compound  symmetry  system  method  remark  result  experiment
BiTeCl  -  two-dimensional structure, uniaxial ε = +0.8% along the shortest lattice translation  PBE+D3  -  minimum optical phonon frequency ω_min at the Γ point (imaginary modes negative) 95.88 1/cm  -
lanthanum ruthenium copper antimonide La2RuCuSb4  No. 115  +0.5% biaxial strain parallel to (100)  MACE-MPA-0 (machine-learned potential)  -  cell volume per atom 25.5 Å³ per atom  -
intermetallic CaCdPb  No. 189  -  DFT-LDA  -  mass density 7.705 g/cm³; ⟨dNN⟩ 3.029 Å; a 7.595 Å; c 4.656 Å; average distance from the Pb site to its 9 nearest neighbors 3.115 Å  -
ordered Hf0.25Ti0.75O2  No. 8  +1.2% biaxial strain parallel to (001)  GFN1-xTB (tight binding)  doubtful  mh* (harmonic average over directions) 3.349 m0; E_strain 2.478 meV/atom; average in-plane stress (tensile positive) 2.889 GPa  -
SnNCl  No. 156  uniaxially strained by -3% along [1-100], zero transverse strain  PBE+D3  -  theoretical minimum direct band gap 0.903 eV  -
manganese zirconium titanium oxide Mn2ZrTiO6  No. 146  -  LAK  -  largest atomic spin magnetic moment 4.427 μ_B  -
intermetallic TaNb3W4Mo4  No. 8  uniaxial strain ∥ [100]: +1.5%  DFT (PBE)  -  maximum first-shell bond length around tantalum 2.813 Å; mean lateral strain ε_lat -0.464 %  -
barium rhodium silver arsenide BaRhAgAs2  No. 119  +3% biaxial strain parallel to (001)  SevenNet-l3i5 (machine-learned potential)  -  cell volume per atom 22.3 Å³ per atom  -
ordered NiSi0.25Ge0.75  No. 6  -  DFT (PBEsol)  -  cell volume per atom 12.8 Å³ per atom  -
iridium platinum nickel silicide IrPt2NiSi4  No. 6  -  DFT (PBEsol)  -  cell volume per atom 14.0 Å³ per atom  -
CaC2-type SrC2  -  uniaxial strain ∥ [110]: -3%  PET-OMAD-S (machine-learned potential)  -  E_strain 5.159 meV/atom; stress along the uniaxial loading direction (positive for tension) -3.167 GPa  -
CoV2Se4  C2/m  +1% uniaxial strain along [100]  DFT (PBEsol)  -  theoretical energy band gap 0.00 eV  -
cesium lanthanum niobium oxide CsLaNb2O7  No. 123  uniaxial strain ∥ [100]: -1%  RPBE  -  mh* (harmonic average over directions) 1.520 m0  -
SnGe2Se3  No. 8  [001], [010] shear strain component = +1.5%  DFT (PBE)  -  theoretical minimum direct band gap 0.463 eV  -
lanthanum iron telluride LaFeTe3  No. 221  -  DFT (PBE)  -  mass density 6.697 g/cm³; ⟨dNN⟩ 2.833 Å; a 5.232 Å; average distance from the Te site to its 2 nearest neighbors 2.616 Å  -
intermetallic MoAu7  No. 225  -  DFT (PBEsol)  -  N(E) within ~0.2 eV of EF 0.570 states/eV per atom; DOS spin polarization near EF -17.04 %; largest atomic spin magnetic moment 2.318 μ_B  -
CsCl-type YIr  -  -  LDA (VWN)  doubtful: the k-mesh, or the interpolation on it, may be too coarse  N(E) within ~0.2 eV of EF 0.254 states/eV per atom; average Fermi velocity 2.290 10⁵ m/s  -
strontium aluminum zirconium oxide SrAl2ZrO6  No. 155  -  TPSS  -  theoretical energy band gap 3.65 eV  -
PtSSe  No. 12  uniaxial strain ∥ [001]: -0.5%  PBE+D3(BJ)  doubtful  N(E) within ~0.2 eV of EF 0.136 states/eV per atom  -
WSSe  P3m1  -0.75% uniaxial strain along [11-20]  PBE+D3(BJ)  -  theoretical minimum direct band gap 1.041 eV  WSSe (alloy, P63/mmc): optical gap = 1.77 eV (1 layer, micro-photoluminescence peak)
ordered AlP0.75As0.25  No. 8  +1.2% biaxial strain parallel to (001)  DFT (PBE)  -  a 13.20 Å; b lattice parameter 3.979 Å; c 6.759 Å; mass density 2.626 g/cm³; ⟨dNN⟩ 2.404 Å; minimum distance from P to its nearest neighbors 2.381 Å  -
GaAlAsSb  No. 156  -  PET-MAD-S 1.6 (machine-learned potential)  -  cell volume per atom 26.1 Å³ per atom  -
indium aluminum sulfide InAlS3  No. 8  -  GW (G₀W₀@PBE)  -  theoretical energy band gap 1.95 eV  -
ordered Ba0.5Sr0.5Au5  No. 191  uniaxial strain ∥ [0001]: -1.6%  DFT (PBEsol)  -  N(E) within ~0.4 eV of EF 0.387 states/eV per atom  -
In2Ga2Se3Te  P3m1  -1.5% biaxial strain in the (0001) plane  PBE+D3(BJ)  -  a 3.908 Å; c 16.63 Å; mass density 5.538 g/cm³; ⟨dNN⟩ 2.590 Å; minimum distance from Ga to its nearest neighbors 2.521 Å; maximum first-shell bond length around gallium 2.617 Å  -
cadmium mercury zirconium sulfide CdHgZr2S6  No. 155  +0.8% biaxial strain parallel to (0001)  DFT (PBEsol)  -  effective mass of electrons 0.39 m0  -
Bi4O4TeSe  No. 65  -  r2SCAN meta-GGA  -  maximum first-shell bond length around tellurium 3.947 Å  -
Ta3Ge2Si4  No. 42  -  MACE-MPA-0 (machine-learned potential)  -  B0 164 GPa  -
scandium gallium oxide ScGaO3  No. 161  -  DFT (PBEsol)  -  a 5.174 Å; c 13.73 Å; mass density 5.090 g/cm³; ⟨dNN⟩ 1.960 Å  -
titanium zirconium carbide Ti2ZrC3  No. 164  -  DFT (PBE)  -  mass density 5.542 g/cm³; ⟨dNN⟩ 2.218 Å; a 3.164 Å; c 7.708 Å; average distance from the Ti site to its 6 nearest neighbors 2.202 Å  -
potassium lanthanum iodide K3LaI6  No. 225  -  DFT (PBEsol)  -  minimum optical phonon frequency ω_min at the Γ point (imaginary modes negative) -50.52 1/cm  -
hafnium platinum silicide HfPtSi  No. 216  -  DFT (PBE)  -  effective mass of electrons 1.05 m0  -